Calculated properties

Compound, Space group, System, Theory, Computed width of the largest electronic gap close to E_F [eV], Computed HOMO-LUMO gap [eV], Total spin magnetic moment of the cell [μ_B], Maximum local spin moment [μ_B], experimental value
molybdenum trioxide-II, "P21/m, No. 11", "Pt(Mo) center, 12.5% Pt", HISS, 1.983, 1.983, 2, 1.011, "undoped MoO3 (Pnma): band gap = 2.8 eV (powder, diffuse reflectance)"